Simulation summary

[DFT-PBE] Hf2TiS3Se3, two-dimensional structure, biaxial in-plane strain ε = +1%: mean distance to the nearest neighbour = 2.530 Å, height between the outermost atoms = 2.961 Å, shortest distance from Ti to its first shell of neighbours = 2.480 Å, longest distance from Ti to its first shell of neighbours = 2.594 Å
[DFT-r2SCAN] ordered Ta0.4Nb0.6N (C2/m, No. 12), 8 GPa: lattice constant a = 10.27 Å, lattice constant b = 3.062 Å, lattice constant c = 7.798 Å, density = 11.23 g/cm³, mean distance to the nearest neighbour = 2.144 Å, shortest distance from N to its first shell of neighbours = 2.111 Å
[DFT-PBEsol] LiC (Immm), -2.4% biaxial strain in the (001) plane: theoretical smallest direct gap = 3.203 eV
[DFT-PBE] tetragonal BaFe2As2 (I4/mmm, No. 139) (remark: doubtful): volume = 20.0 Å³ per atom [experiment: volume = 20.43 Å³/atom (293 K, diffraction)]
[r²SCAN+rVV10] Sn6O (P-31c, No. 163): volume = 23.2 Å³ per atom
[PET-OMAD-S+D3(BJ) (machine-learned potential)] HfZrS2Se2 (P-3m1, No. 164), ε_biax = -2% in the (0001) plane (remark: without LO-TO splitting): top optical phonon = 332 cm⁻¹
[DFT-PBEsol] Ga3PAs2 (P3m1, No. 156), P3m1-type order, 17% pairs of dissimilar atoms: theoretical band gap = 0.58 eV
[DFT-r2SCAN] BaPbSn2O6 (Cm, No. 8): volume = 14.0 Å³ per atom
[DFT-PBEsol] MnBi2S4, sheet, +0.5% biaxial strain in its plane: net moment = 0.71 μB per atom
[revPBE] Hg2AsI (R3m, No. 160): density of states within about 0.2 eV of the Fermi level = 0.079 states/eV per atom
[PW91] Re2MoO9 (Cmmm): lowest optical phonon at the zone centre (negative if imaginary) = 21.39 cm⁻¹
[CHGNet 0.3.0 (machine-learned potential)] ilmenite-type KSbO3: elastic constant C44 = 23.24 GPa, Poisson's ratio (Hill average) = 0.326, longitudinal speed of sound in a polycrystal = 4.961 km/s, transverse speed of sound in a polycrystal = 2.523 km/s, elastic Debye temperature = 333.5 K